Calculated properties

AsVTe4 in Cmmm, at 0.5 GPa
functional: MACE-MPA-0 (machine-learned potential)
mean atomic volume: 29.0 Å^3/atom

WC-type tantalum mononitride
functional: vdW-DF-cx
electronic DOS in a window of about ±0.2 eV centered on the Fermi energy: 0.034 states/eV per atom

LaNi2 in Fd-3m, on the lattice of HfNi2
functional: DFT-PBEsol
mean nearest-neighbour (NN) spacing: 2.552 Å
average nearest-neighbor distance at the 16-coordinate La site: 2.861 Å

ZnMgSn6O8, 2D sheet, +1% biaxial strain in its plane
functional: hybrid DFT (HSE06)
remark: doubtful
EA: 1.88 eV

In6PAs5 in Pm, +1.5% shear strain between [001] and [100]
functional: LAK
computed lowest direct band-gap energy E_dir: 0.659 eV

w-BN in P63mc, +2% uniaxial strain along [0001]
functional: DFT-PBE
computed lowest direct band-gap energy E_dir: 7.908 eV
observed: BN (hexagonal layered, P63/mmc): smallest direct gap = 6.36 eV (film, 300 K, photocurrent excitation spectroscopy)

ordered KCl0.75Br0.25 in Pmmm
functional: DFT (LDA)
conduction-band effective mass: 0.35 m_0

rhombohedral antimony in R-3m
functional: PW91
mean atomic volume: 31.9 Å^3/atom
observed: volume = 30.20 Å³/atom (diffraction)

PbYbS2 in R-3m
functional: DFT-PBEsol
cell length a: 4.038 Å
cell length c: 20.10 Å
density: 7.798 g/cm3
mean nearest-neighbour (NN) spacing: 2.832 Å

SnTiHf2S8, 2D sheet, +1.5% uniaxial strain in its plane, at right angles to a shortest lattice vector, other dimensions held
functional: DFT-PBE
EA: 5.68 eV

ordered ZnS0.5Se0.5 in P3m1, -1% biaxial strain in the (0001) plane
functional: DFT-PBEsol
conduction-band effective mass: 0.13 m_0

rock-salt rubidium bromide in Fm-3m, +1% biaxial strain in the (001) plane
functional: DFT-PBE
reciprocal of the direction-averaged inverse hole effective mass: 1.428 m_0

copper(II) oxide in P4_2/mmc, -1.5% biaxial strain in the (001) plane
functional: DFT (LDA)
mean atomic volume: 10.2 Å^3/atom
observed: unstrained CuO (C2/c): volume = 9.85 Å³/atom (diffraction)

HgCdSnSe3 in P3m1
functional: r²SCAN+SOC
reciprocal of the direction-averaged inverse hole effective mass: 0.536 m_0

alpha-manganese(II) telluride in P6_3/mmc, -1% biaxial strain in the (0001) plane
functional: PET-OMat-S (machine-learned potential)
remark: doubtful: it relaxed to a cell whose proportions differ from the given one's by over 8%
mean atomic volume: 23.1 Å^3/atom
observed: unstrained MnTe (P63/mmc): volume = 25.08 Å³/atom (diffraction)

NiCoRu2Si8 in Cm, -2% uniaxial strain along [001]
functional: DFT (r2SCAN)
cell length a: 12.54 Å
cell length b: 3.784 Å
cell length c: 6.834 Å
density: 5.595 g/cm3
mean nearest-neighbour (NN) spacing: 2.294 Å
shortest Ni–X distance (X in the first shell): 2.272 Å

cuprous sulfate, 2D sheet
functional: r²SCAN+SOC
EA: 3.03 eV

Ba2In2O5 in Ima2
functional: DFT (r2SCAN)
conduction-band effective mass: 0.28 m_0

InSbNP in P3m1, +2% biaxial strain in the (0001) plane
functional: PET-OMAD-S+D3(BJ) (machine-learned potential)
strain energy: 9.467 meV atom⁻¹
avg. in-plane stress (+ = tension): 3.547 GPa

Bi2AgS3Br in P2_1/m
functional: DFT-PBEsol
shortest Bi–X distance (X in the first shell): 2.597 Å
longest Bi bond length in the first coordination shell: 3.250 Å

M'-YTaO4 in P2/c, at 5 GPa
functional: HSE06@PBE
computed energy band gap: 5.91 eV
observed: YTaO4 (P2/c): optical gap = 5.1 eV (at an unstated temperature, from absorption and luminescence, on a powder)

Al2Sc4YN7 in I4mm
functional: PET-MAD-S 1.6 (machine-learned potential)
E_f: -1.80 eV/atom

Zn3SeTe2 in P6_3mc
functional: DFT-PBE
remark: without LO-TO splitting
highest-frequency Γ mode without LO–TO splitting: 219 cm-1

Sn2GeSi in Pmm2
functional: DFT (LDA)
mean atomic volume: 26.8 Å^3/atom